Calculated properties

Crystal  Symmetry  expt.  Theory  Remark  Result
LiCrTcO4  Cmc21  -  DFT-HSE06  -  largest atomic moment 2.50 μB; magnetisation 0.00 T
Co3OF5  Cm  -  DFT-r2SCAN  -  largest atomic moment 2.70 μB; magnetisation 0.24 T
ScCrTe6  R-3, #148  -  DFT-r2SCAN  -  largest atomic moment 2.95 μB; magnetisation 0.00 T; lead of parallel spins over the best other order -21 meV per magnetic atom
CuCr2O4  I41/amd  ordered moment 2.61 μB (for Cr, the total of its ferrimagnetic and antiferromagnetic components, at 2 K, by neutron diffraction, on a powder), net moment 0.104 μB/atom (at 2 K, by SQUID magnetometry, on a powder)  DFT-r2SCAN  -  largest atomic moment 2.30 μB; magnetisation 0.00 T; lead of parallel spins over the best other order -1 meV per magnetic atom
CeVO4  P3121  -  DFT-r2SCAN  -  largest atomic moment 0.94 μB; magnetisation 0.11 T; lead of parallel spins over the best other order 0.0 meV per magnetic atom
LuMnRh2  Fm-3m, #225  -  DFT-r2SCAN  -  largest atomic moment 4.06 μB; magnetisation 0.83 T; size of the spin polarisation at Fermi level 28 %; lead of parallel spins over the best other order 30 meV per magnetic atom
manganic hydroxide  Cc, #9  -  r2SCAN+rVV10  -  largest atomic moment 3.37 μB; magnetisation 0.87 T; size of the spin polarisation at Fermi level 100 %; lead of parallel spins over the best other order 28 meV per magnetic atom
ScZr3Co4  Im-3m, #229  -  DFT-r2SCAN  -  largest atomic moment 1.41 μB; magnetisation 0.29 T; size of the spin polarisation at Fermi level 59 %; lead of parallel spins over the best other order 87 meV per magnetic atom
CsCoO2  Fd-3m, #227  CsCoO2 (Cmce): ordered moment 2.628 μB (for Co, 300 K, neutron powder diffraction)  DFT-r2SCAN  the magnetic order is undecided  largest atomic moment 2.78 μB; magnetisation 0.16 T; lead of parallel spins over the best other order -229 meV per magnetic atom
CoPtF6  R-3, #148  -  DFT-HSE06  -  largest atomic moment 2.66 μB; magnetisation 0.34 T; lead of parallel spins over the best other order 0.0 meV per magnetic atom
molybdenum(III) bromide  P-62m, #189  -  r2SCAN+rVV10  -  largest atomic moment 1.88 μB; magnetisation 0.00 T; lead of parallel spins over the best other order -529.5 meV per magnetic atom
RbSb  C2/m, #12  -  r2SCAN+rVV10  -  largest atomic moment 0.11 μB; magnetisation 0.03 T; size of the spin polarisation at Fermi level 45 %; lead of parallel spins over the best other order 12 meV per magnetic atom
ScCrB4  Cmmm, #65  -  DFT-PBE  -  largest atomic moment 0.80 μB; magnetisation 0.00 T; size of the spin polarisation at Fermi level 0.0 %; lead of parallel spins over the best other order -35.7 meV per magnetic atom
FeCo4NiPt2  P4/mmm, #123  -  DFT-r2SCAN  -  largest atomic moment 3.13 μB; magnetisation 1.48 T; size of the spin polarisation at Fermi level 67 %; lead of parallel spins over the best other order 88 meV per magnetic atom
NaMn2O4  C2/c  -  DFT-r2SCAN  -  largest atomic moment 3.20 μB; magnetisation 0.00 T; lead of parallel spins over the best other order -47 meV per magnetic atom
Cs4FeS5  P-1, #2  -  r2SCAN+rVV10  -  largest atomic moment 3.26 μB; magnetisation 0.00 T; lead of parallel spins over the best other order -484.3 meV per magnetic atom
GdAlF6  Fm-3m, #225  -  DFT-PBE  -  largest atomic moment 6.80 μB; magnetisation 0.61 T; lead of parallel spins over the best other order 0.0 meV per magnetic atom
nickel(II) tetrachloroaluminate  C2/m, #12  -  r2SCAN+rVV10  the magnetic order is undecided  largest atomic moment 1.61 μB; magnetisation 0.00 T; lead of parallel spins over the best other order 0.0 meV per magnetic atom
Na3Ni10O20  P2/m, #10  -  r2SCAN+rVV10  the magnetic order is undecided  largest atomic moment 0.80 μB; magnetisation 0.00 T; lead of parallel spins over the best other order -1 meV per magnetic atom
LiEu2AlO4  P21/m  -  DFT-PBE  -  largest atomic moment 6.72 μB; magnetisation 1.56 T; size of the spin polarisation at Fermi level 100 %; lead of parallel spins over the best other order 2 meV per magnetic atom
CsBaCo2O5  Cm, #8  -  r2SCAN+U  -  largest atomic moment 2.84 μB; magnetisation 0.00 T; lead of parallel spins over the best other order -268 meV per magnetic atom
CrPuS3  Pnma, #62  -  DFT-r2SCAN  -  largest atomic moment 4.76 μB; magnetisation 0.00 T; lead of parallel spins over the best other order -2 meV per magnetic atom
GdAlSi  I41md  -  DFT-PBE  -  largest atomic moment 7.01 μB; magnetisation 0.00 T; size of the spin polarisation at Fermi level 0.0 %; lead of parallel spins over the best other order -11 meV per magnetic atom
MgMnSe2  P222_1, #17  -  DFT-r2SCAN  -  largest atomic moment 4.39 μB; magnetisation 0.00 T; lead of parallel spins over the best other order -89 meV per magnetic atom